- ZnCl2 (R-3m): r²SCAN+rVV10 calculated bandgap 4.95 eV
- PtLa₂Si₆ (No. 38): PBEsol calculated bandgap 0.00 eV
- GaScCu₂O₄ (No. 164): PBE0 calculated bandgap 3.09 eV
- Zr4Al3C6 (P63/mmc): r2SCAN calculated bandgap 0.00 eV
- GeBiInSe4, sheet: PBE calculated bandgap 0.22 eV
- MoWS₂Se₂ (No. 187), at 6 gigapascals: GW (G0W0@LDA) (remark: doubtful) calculated bandgap 0.80 eV; vs experiment: MoWS2Se2 (alloy, P63/mmc): optical gap 1.74 eV (nanostructure, UV-Vis absorbance)
- MgSiSb₂ (No. 33): HSE06@PBE calculated bandgap 1.25 eV
- PbZnSSe (No. 156): rev-vdW-DF2 calculated bandgap 0.76 eV
- BaSnO2 (P4mm), -0.75% biaxial strain in the (001) plane: PBEsol calculated bandgap 1.12 eV
- GeSi7 (P-43m): GW (G0W0@PBE) calculated bandgap 0.87 eV
- wurtzite indium mononitride (No. 186): r²SCAN+rVV10 (remark: doubtful: the gap is so narrow that the bands may be crossed or inverted) calculated bandgap 0.05 eV; vs experiment: band gap 0.68 eV (300 K, direct)
- cubic strontium titanium trioxide (No. 221): PBE0 calculated bandgap 3.98 eV; vs experiment: band gap 3.2 eV (bulk)